DFT results

Compound & Space group & Case & Functional & Remark & Formation energy [eV per atom] & measured \\
\hline
SrCa2Zn3 & P4/mmm & - & BLYP & - & -0.3 & - \\
ZrTiNb2Mn8 & P3m1 & - & WC & doubtful: it includes the strain energy of another functional's geometry & -0.2 & - \\
Al$_{4}$Pt$_{7}$Pd$_{5}$ & No. 38 & - & r2SCAN meta-GGA & doubtful: it includes the strain energy of another functional's geometry & -0.7 & - \\
eta-Ta2N3 & Pnma & - & GAM & doubtful: it includes the strain energy of another functional's geometry & -0.3 & - \\
ordered Sn$_{1.5}$Si$_{1.5}$N$_{4}$ & No. 9 & - & r2SCAN meta-GGA & doubtful: two programs disagree under PBEsol & -0.4 & - \\
KCO2H & Cmcm & - & WC & doubtful: it includes the strain energy of another functional's geometry & -1.3 & formation enthalpy -679.7 kJ/mol (298.15 K, critically evaluated thermochemical data) \\
Ga$_{5}$NP$_{3}$As & No. 160 & - & r2SCAN meta-GGA & - & -0.4 & - \\
Mo$_{3}$S$_{3}$SeTe$_{2}$ & No. 8 & 2D sheet, 1 layer thick & PET-MAD-S 1.6+D3(BJ) (machine-learned potential) & - & -0.7 & - \\
Cd$_{2}$BeMgTe$_{4}$ & No. 8 & - & r2SCAN meta-GGA & - & -0.6 & - \\
ordered Cs$_{0.75}$K$_{0.25}$HfTe$_{2}$ & No. 160 & - & DFT-LDA & doubtful: it includes the strain energy of another functional's geometry & -0.9 & - \\
CuMgAs & No. 156 & - & AM05 & doubtful: it includes the strain energy of another functional's geometry & -0.3 & - \\
SnAgLu & No. 186 & - & optB88-vdW & doubtful: it includes the strain energy of another functional's geometry & -0.4 & - \\
Ag$_{4}$PdMg$_{5}$ & No. 123 & - & SOGGA & doubtful: it includes the strain energy of another functional's geometry & -0.3 & - \\
Sr$_{3}$BaLiB$_{3}$N$_{6}$ & No. 166 & - & DFT-LDA & doubtful: it includes the strain energy of another functional's geometry & -1.5 & - \\
BiY$_{2}$La$_{2}$Sb & No. 74 & - & HSE06 hybrid DFT & - & -1.0 & - \\
TiNb2C & Pmn21 & - & DFT (PBEsol) & - & -0.4 & - \\
ordered TiS$_{0.5}$Te$_{1.5}$ & No. 6 & - & HSE06+D3(BJ) & doubtful: it includes the strain energy of another functional's geometry & -1.0 & - \\
Ru5Co4Ni & P4/m & - & DFT (PBEsol) & - & 0.2 & - \\
ZnPdLa$_{2}$ & No. 11 & - & r2SCAN+SOC & doubtful: it includes the strain energy of another functional's geometry & -0.6 & - \\
Sn$_{2}$Zn$_{2}$Ca & No. 139 & - & OFR2 & doubtful: it includes the strain energy of another functional's geometry & -0.3 & - \\
Ag$_{2}$LaLiP$_{2}$ & No. 164 & - & HSE06 hybrid DFT & doubtful: it includes the strain energy of another functional's geometry & -0.8 & - \\
InGa4N4Sb & Cm & - & PET-OMat-S (machine-learned potential) & - & -0.1 & - \\
Pt$_{3}$Pd$_{5}$W & No. 44 & - & PET-OMAD-S (machine-learned potential) & - & -0.2 & - \\
VNbSb$_{4}$ & No. 8 & - & r2SCAN meta-GGA & - & -0.2 & - \\
MgZn5S2Se4 & Cm & - & HSE06 hybrid DFT & - & -1.0 & - \\
VRb$_{2}$Se$_{5}$ & No. 5 & - & GAM & not the ground state; doubtful: it includes the strain energy of another functional's geometry & -0.6 & - \\
Zn$_{2}$Cu$_{2}$Ca & No. 139 & - & SevenNet-0 (machine-learned potential) & - & -0.2 & - \\
chalcopyrite SnCdSb$_{2}$ & - & - & WC & - & 0.0 & - \\
Mg2GeO4 & R-3 & - & r2SCAN+D3(BJ)-ATM & doubtful: it includes the strain energy of another functional's geometry & -2.5 & - \\
GaAl$_{3}$La$_{3}$ & No. 44 & - & SG4 & - & -0.4 & - \\
PdMgSrGe$_{2}$ & No. 119 & - & r2SCAN+rVV10 & - & -0.7 & - \\
PdRuGeSi & No. 31 & - & DFT (PBEsol) & - & -0.5 & - \\